First-principles data

[r2SCAN] Ir4CaSr5O18 [#7]: volume = 14.2 Å³/atom
[r2SCAN] Al2NiLi [#225]: shear modulus = 81 GPa, Young's modulus = 197 GPa
[r²SCAN+rVV10] SiBAsO6 [#5]: density-of-states mass of the electrons = 0.71 mₑ, density-of-states mass of the holes = 10.96 mₑ, electrons' least distance to the next band, among the states near their edge = 1.22 eV, electron mass in the lightest direction = 0.69 mₑ, electron mass in the heaviest direction = 0.77 mₑ, distance from the electrons' edge to the other spin's = 0.00 eV
[r²SCAN+U ΔSCF, scaled to measurement] GSO (gadolinium oxyorthosilicate): estimated energy of Ce³⁺'s lowest 4f-5d absorption = 3.33 eV
[G0W0@r²SCAN (with r²SCAN's spin-orbit coupling added)] CaGa2O4 (calcium gallate) [#63]: computed least direct gap by G0W0 with spin-orbit coupling = 4.97 eV, computed excess of the least direct gap over the band gap by G0W0 with spin-orbit coupling = 0.00 eV
[r2SCAN] Na2Pb2S3O12 [#199]: shear modulus = 20 GPa, Young's modulus = 52 GPa
[HSE06] Ga2Si2O7 [#12]: formation energy = -2.42 eV/atom
[r2SCAN] Ti3CrO8 [#47]: volume = 10.2 Å³/atom
[PBEsol] Ir6LaCs7O21 [#194]: net magnetic moment = 0.00 μB/atom
[r²SCAN+rVV10] W2Tl6TeO18 [#150]: computed band gap = 1.07 eV
[r²SCAN+U+rVV10] MoTa2O6 [#162], (10-12) face: surface energy = 1.09 J/m2
[r2SCAN] Hf7RbN8 [#187]: bulk modulus = 207 GPa
[r2SCAN] Ti11H4 [R-3m], (0001) surface: surface energy = 0.98 J/m2
[r2SCAN] Zr4CuAl7 [P-3m1], (01-11) surface: surface energy = 1.90 J/m2
[GW (G0W0@r²SCAN)] KMgBi [P4/nmm], start: r²SCAN: computed band gap = 1.32 eV; vs observed: band gap = 0.02 eV (single crystal, 5.2 K, scanning tunnelling spectroscopy)
[HSE06] Ti2Au2AgNaO6 [#5]: computed band gap = 2.00 eV
[r2SCAN] K4MgAu7 [P-3m1]: volume = 23.1 Å³/atom
[r²SCAN+rVV10] In7AsP6 [#36]: volume = 25.9 Å³/atom
[r2SCAN] Al3Be2Zn2Li3S10 [#4]: electrons' distance to the next band at their edge = 0.43 eV, holes' least distance to the next band, among the states near their edge = 0.00 eV, hole mass in the lightest direction = 0.99 mₑ, hole mass in the heaviest direction = 2.65 mₑ, distance from the holes' edge to the other spin's = 0.00 eV, holes' distance to the next band at their edge = 0.08 eV
[r2SCAN] YCa3O4 [#123]: shear modulus = 87 GPa, Young's modulus = 213 GPa
[r2SCAN] Sc2(CN2)3 (scandium carbodiimide) [#167]: formation energy = -0.86 eV/atom
[r²SCAN+rVV10] CrGa2Te4 [#164]: density = 5.65 g/cm³, energy above competing phases = 43 meV/atom, cohesive energy = 3.21 eV/atom, states at Fermi level = 0.35 per eV per atom
[HSE06] MgAl4As4Te [P21]: computed least direct gap = 2.54 eV
[HSE06] InAlCl4 [Pnma]: computed band gap = 4.91 eV
[RPBE] AlCoThH2 [#194], (10-12) face (remark: on (10−12), next to Al, Co and Th): barrier to splitting adsorbed N2 in RPBE = 0.58 eV, energy of N2's fragments side by side in RPBE = -0.90 eV
[r2SCAN] ScAgBa2O4 [#123], (110) face (remark: may be polar): surface energy = 1.76 J/m2
[r²SCAN+D4] Ac3Ge2C12 [#164], (0001) face: surface energy = 0.22 J/m2
[r2SCAN] La2MgPtO6 [P21/c]: volume = 12.5 Å³/atom
[r2SCAN] Al3MgAg3S7 [#146]: formation energy = -0.96 eV/atom
[HSE06] Zn2PCl [#92]: volume = 24.4 Å³/atom
[HSE06] Mg2Sr2NaO2F5 [#139]: computed band gap = 5.74 eV
[r2SCAN] Zr2Hf [#191], (10-11) face: surface energy = 1.95 J/m2